Calculated properties

1. B4 Mg3 O1 [P-3m1]: r²SCAN cell volume per atom 9 Å^3/atom
2. Na4 Ni2 Si19 [P4<sub>2</sub>32]: HSE06 cell volume per atom 18 Å^3/atom
3. Al2 In1 Sb3 [Imm2]: r2SCAN+rVV10 cell volume per atom 31 Å^3/atom
4. GeS [R3m]: r2SCAN+D4 cell volume per atom 21 Å^3/atom; vs measured: GeS (Pnma): volume = 20.54 Å³/atom (diffraction)
5. Ga3 H1 N3 Na1 [P3m1]: HSE06 cell volume per atom 12 Å^3/atom
6. B6 Hf1 Mg2 [P6/mmm]: r²SCAN cell volume per atom 10 Å^3/atom
7. Bi1 Te1 Y1 [I4/mmm]: r2SCAN+rVV10 cell volume per atom 30 Å^3/atom
8. C2 Hf3 Te1 [P6<sub>3</sub>/mmc]: r2SCAN+rVV10 cell volume per atom 16 Å^3/atom